Computed values

Q: What does v2-sregTM give for Al4 Pt2 Ru1 (R-3m, #166) (under uniaxial strain of +1% in the [0001] direction)?
A: The density of states within about 0.2 eV of the Fermi level is 0.261 states/eV per atom.

Task: estimate the AM05 result for Li3 Tl1 (Fm-3m, #225) (at 3 GPa).
Answer: density of states within about 0.2 eV of the Fermi level 0.359 states/eV per atom and mean Fermi velocity 9.018 10⁵ m/s

Task: estimate the vdW-DF3-opt2 result for Ag1 Cu1 (Pm-3m, #221) (in the PdCu lattice).
Answer: density of states within about 0.2 eV of the Fermi level 0.289 states/eV per atom

Q: What does HSE06 give for Ag1 In1 Zr6 (Pm-3, #200)?
A: The density of states within about 0.2 eV of the Fermi level is 0.792 states/eV per atom, the shear modulus (Hill average) is 57.21 GPa, the Young's modulus (Hill average) is 144.1 GPa, the elastic constant C11 is 201.4 GPa, the elastic constant C12 is 49.31 GPa and the elastic constant C44 is 47.22 GPa.

Q: What does HSE06 give for WZrC2 (R-3m)?
A: The density of states within about 0.2 eV of the Fermi level is 0.224 states/eV per atom and the mean Fermi velocity is 7.247 10⁵ m/s.

Q: What does MS1 give for B2 Ti3 (P4/mbm, #127) (in the V3B2 lattice)?
A: The density of states within about 0.2 eV of the Fermi level is 0.901 states/eV per atom.

Task: estimate the LAK result for V2GaC (R3m).
Answer: density of states within about 0.2 eV of the Fermi level 0.544 states/eV per atom and mean Fermi velocity 3.215 10⁵ m/s

Task: estimate the AM05+U+SOC result for Ag1 Cs2 F6 Pb1 (Fm-3m, #225).
Answer: density of states within about 0.2 eV of the Fermi level 0.153 states/eV per atom

Q: What does WC give for Ca2 Hf1 N4 V1 (P2/m, #10) (in the Ca2HfTaN4 lattice) (remark: doubtful: the cells may be in different spin or electronic states, so their differences needn't come from the stated change)?
A: The density of states within about 0.2 eV of the Fermi level is 0.404 states/eV per atom.

Task: estimate the HSE06 result for Au2 Zr1 (I4/mmm, #139).
Answer: density of states within about 0.2 eV of the Fermi level 0.335 states/eV per atom and mean Fermi velocity 2.525 10⁵ m/s

Q: What does HSEsol give for Ta3W2Cu (P4/mmm)?
A: The density of states within about 0.2 eV of the Fermi level is 0.756 states/eV per atom.

In experiments on unstrained Au2 Mn1 (I4/mmm), the ordered moment is 3.5 μB (for Mn).
Q: What does r²SCAN give for Au2 Mn1 (I4/mmm, #139) (in the TiAu2 lattice)?
A: The density of states within about 0.2 eV of the Fermi level is 0.339 states/eV per atom, the mean Fermi velocity is 8.364 10⁵ m/s, the spin polarisation near the Fermi level is -17.80 % and the largest spin moment on one atom is 4.238 μB.

Q: What does r²SCAN give for Nb4 Ti1 (R-3m, #166)?
A: The density of states within about 0.2 eV of the Fermi level is 1.405 states/eV per atom.

Q: What does GGA-PBEsol give for Cl6 Mo1 Na1 (R-3, #148)?
A: The density of states within about 0.2 eV of the Fermi level is 0.674 states/eV per atom, the spin polarisation near the Fermi level is 99.42 %, the shear modulus (Hill average) is 5.92 GPa, the Young's modulus (Hill average) is 15.39 GPa, the elastic constant C11 is 21.19 GPa and the elastic constant C12 is 7.89 GPa.

Task: estimate the vdW-DF3-opt1 result for Al1 Ba1 Cu1 Si2 (I-4m2, #119).
Answer: density of states within about 0.2 eV of the Fermi level 0.221 states/eV per atom

Task: estimate the HSE06 result for Al2 Cu4 Hf1 Sr1 (P-6m2, #187).
Answer: density of states within about 0.2 eV of the Fermi level 0.353 states/eV per atom